When the Zr-V-W compound ZrVW (space group Imma) (-0.5% biaxial strain in the (001) plane) is calculated with PBEsol, the volume is 16.9 Å^3/atom. Measurements on FeNi (P4/mmm) find a volume of 11.49 Å³/atom (diffraction). When the Fe-Ni compound FeNi (space group Pm-3m) is calculated with PBE, the volume is 11.6 Å^3/atom. When InGa3N4 (space group P3m1) (-1.6% uniaxial strain along [0001]) is calculated with MACE-MPA-0 (machine-learned potential), the volume is 12.5 Å^3/atom. We ran PBEsol on In2AlP2As (space group P3m1) and found that its volume is 24.5 Å^3/atom. When KCuO (I4/mmm) is measured, the volume is 19.82 Å³/atom (diffraction). When the potassium copper oxide KCuO (space group I4/mmm) is calculated with PBEsol, the volume is 19.4 Å^3/atom. We ran optB88-vdW on HfSSe (space group P-3m1) and found that its volume is 24.0 Å^3/atom. We ran PET-OMat-S (machine-learned potential) on Ga4AlP5 (space group Imm2) (-2.4% biaxial strain in the (001) plane) and found that its volume is 20.3 Å^3/atom. We ran PBEsol on the Ag-In-Sn compound Ag5In4Sn (space group Cm) and found that its volume is 20.8 Å^3/atom. We ran PET-OMAD-S (machine-learned potential) on the niobium tungsten hafnium germanide NbWHf2Ge8 (space group Pmmm) and found that its volume is 16.4 Å^3/atom. When InGaAl4Sb6 (space group P3m1) (+0.8% biaxial strain in the (0001) plane) is calculated with PET-OMat-S (machine-learned potential), the volume is 31.6 Å^3/atom. When the nickel lead phosphide NiPb3P4 (space group I-42m) is calculated with LDA, the volume is 23.5 Å^3/atom. We ran rev-vdW-DF2 on the tin cadmium oxide Sn3CdO4 (space group C2/m) and found that its volume is 16.5 Å^3/atom. When the lanthanum manganese copper germanide LaMnCuGe2 (space group I-4m2) is calculated with PET-OMat-S (machine-learned potential), the volume is 18.9 Å^3/atom. When the Li-Pt-In compound Li2PtIn (space group F-43m) is calculated with r2SCAN, the volume is 15.9 Å^3/atom. When Sc2BN3 (space group P-3m1) is calculated with LDA, the volume is 9.0 Å^3/atom. In experiments on Nb3Au (Pm-3n), the volume is 17.56 Å³/atom (diffraction). We ran PET-OMAD-S (machine-learned potential) on Nb3Au (space group Pm-3n) and found that its volume is 17.3 Å^3/atom.